Simulation summary

Task: estimate the PBEsol result for a (0001) film of Pb (about 15 Å thick, with Sb for the outermost Pb).
Answer: average nearest-neighbor distance 3.307 Å, height difference Δz between the highest and lowest atoms 11.18 Å and nearest-neighbour separation between a substitutional atom and the host film 3.273 Å

Q: What does HSE06@PBE give for RbBr(110) surface in #221 (slab thickness = 11.2 Å)?
A: The CBM depth below vacuum is 1.1 eV.

Task: estimate the PBEsol result for GaAlPSb in #160.
Answer: lattice constant a 4.098 Å and lattice constant c 40.33 Å

Q: What does r2SCAN+D3(BJ)-ATM give for a neutral Se interstitial in γ-GaSe in R3m (under +2% of biaxial strain in the (0001) plane, 64-atom cell)?
A: The theoretical largest spacing between adjacent energy levels near the Fermi level is 0.688 eV and the theoretical electronic gap between occupied and empty levels is 0.688 eV.
When undoped GaSe (R3m) is measured, the band gap is 2.0 eV.

Q: What does PBE give for a neutral Mo vacancy (V_Mo) in MgH2MoO5 in #2 (36-site supercell)?
A: The mean outward relaxation of the nearest neighbours around the defect is -0.693 Å and the largest displacement of a host atom is 1.683 Å.

Q: What does PBEsol give for C on the N site (C_N) (next to 1 Cr and 5 Ti) in Ti3CrN4 in #123 (1 out of 16)?
A: The substitution energy E_sub is 1.8 eV.

Task: estimate the PBE result for ZrTiGeSi3(100) surface in #5 (slab thickness = 10.9 Å).
Answer: specific surface energy 1.5 J m-2

Q: What does PET-OMat-S+D3(BJ) (machine-learned potential) give for InGa2Al2P5(11-20) surface in #160 (slab thickness = 3.9 Å)?
A: The specific surface energy is 0.8 J m-2.

Q: What does PBEsol give for a (111) film of NiSi2 (t ≈ 9 Å, outermost Si atoms replaced with Mo)?
A: The magnetic moment is 0.5 Bohr magnetons per atom.

Q: What does LDA give for cubic LaOF(110) surface in #216 (slab thickness = 8.2 Å) (remark: doubtful: it includes the strain energy of another functional's geometry)?
A: The specific surface energy is 0.9 J m-2.

Task: estimate the LDA result for Pb3S2Se in #164.
Answer: lattice constant a 4.173 Å, lattice constant c 10.21 Å, density 8.243 g/cc, average nearest-neighbor distance 2.937 Å and min. internuclear distance 2.924 Å

Q: What does rSCAN give for Hf3MoN2 in C2?
A: The electronic density of states near the Fermi level (within about 0.4 eV) is 0.483 states/eV per atom.